Calculated properties

monoclinic CuAuTl₂O₂ (space group C2/m)
functional: r2SCAN
average volume per atom: 22 Å^3/atom

tetragonal HfMoCN (space group I-4m2)
functional: r2SCAN
average volume per atom: 11 Å^3/atom

rhombohedral thallium bismuth sulfide (TlBiS₂) (space group R-3m), uniaxial [11-20] strain of -1.2%
functional: LDA
average volume per atom: 25 Å^3/atom
experiment: unstrained TlBiS2 (R-3m): volume 26.59 Å³/atom (295 K, diffraction)

TaNb4CN4 (space group P3m1)
functional: MACE-MPA-0 (machine-learned potential)
average volume per atom: 11 Å^3/atom

orthorhombic ordered Hg₀.₂₅Zn₀.₇₅Te (space group Amm2)
functional: Stillinger-Weber (force field)
average volume per atom: 30 Å^3/atom

orthorhombic ordered W₀.₅Mo₀.₅ (space group Ama2), (010)-plane biaxial strain: +0.8%
functional: EAM (force field)
average volume per atom: 17 Å^3/atom

simple cubic bismuth
functional: vdW-DF-cx
average volume per atom: 34 Å^3/atom
experiment: Bi (R-3m): volume 35.07 Å³/atom (78 K, diffraction)

hexagonal iron telluride (space group P6₃/mmc)
functional: PBEsol
average volume per atom: 17 Å^3/atom
experiment: volume 17.67 Å³/atom (diffraction)